Calculated properties

* In2Te3 in Imm2: r2SCAN0 a-axis length 4.394 Å, lattice constant b 13.274 Å, unit-cell edge length c 6.312 Å
* hexagonal niobium disilicide: r2SCAN+D4 a-axis length 4.781 Å, unit-cell edge length c 6.566 Å [measured: a = 4.795, c = 6.589 Å (CrSi2 type)]
* CuSe₃Br in Pmna, No. 53: rVV10 a-axis length 14.630 Å, lattice constant b 4.615 Å, unit-cell edge length c 7.744 Å [measured: a = 14.363, b = 4.488, c = 7.696 Å (diffraction, on the paper's own axes)]
* KEuGeS₄ in P2₁, No. 4: PBE0 a-axis length 6.623 Å, lattice constant b 6.744 Å, unit-cell edge length c 8.712 Å, lattice angle β 106.93 °
* hexagonal copper monosulfide: vdW-DF3-opt2 a-axis length 3.782 Å, unit-cell edge length c 16.372 Å [measured: a = 3.792, c = 16.34 Å (covellite, 298 K, X-ray diffraction)]
* ZnTe in F-43m: LAK a-axis length 6.223 Å [measured: a = 6.09 Å (zincblende, 300 K)]
* intermetallic VCo₃ in P6₃/mmc, No. 194: RPBE a-axis length 5.048 Å, unit-cell edge length c 12.298 Å [measured: a = 5.032, c = 12.27 Å (diffraction)]
* CASN in Cc, No. 9: vdW-DF2 a-axis length 9.977 Å, lattice constant b 5.739 Å, unit-cell edge length c 5.125 Å, lattice angle β 90.08 °
* grossite (CA2): B3LYP a-axis length 12.902 Å, lattice constant b 8.919 Å, unit-cell edge length c 5.483 Å, lattice angle β 105.86 ° [measured: a = 12.886, b = 8.883, c = 5.442 Å (295 K, powder X-ray diffraction, on the paper's own axes)]
* corundum-type titanium sesquioxide: HSE06 a-axis length 5.191 Å, unit-cell edge length c 13.539 Å [measured: a = 5.149, c = 13.642 Å (diffraction)]
* barium lanthanum zinc oxide BaLa₂ZnO₅ in I4/mcm, No. 140: B3LYP a-axis length 6.983 Å, unit-cell edge length c 11.725 Å [measured: a = 6.91, c = 11.598 Å (diffraction)]
* C12A7 in I4̄, No. 82: revTPSS a-axis length 12.048 Å, unit-cell edge length c 11.953 Å
* Rb₄Ge(P₂Se₆)₂ in Pca2₁, No. 29: optB86b-vdW a-axis length 14.156 Å, lattice constant b 7.228 Å, unit-cell edge length c 24.282 Å [measured: a = 14.188, b = 7.357, c = 24.291 Å (293 K, diffraction, on the paper's own axes)]
* Heusler Co₂VGa: rVV10 a-axis length 5.788 Å [measured: a = 5.786 Å (L2_1)]
* indium monotelluride in Fm3̄m, No. 225: SCAN a-axis length 6.204 Å [measured: a = 6.18 Å (cubic rocksalt, 300 K, powder X-ray diffraction)]
* intermetallic Hf₅Sn₃ in P6₃/mcm, No. 193: HSE06 a-axis length 8.387 Å, unit-cell edge length c 5.705 Å [measured: a = 8.39 Å (Mn5Si3 type)]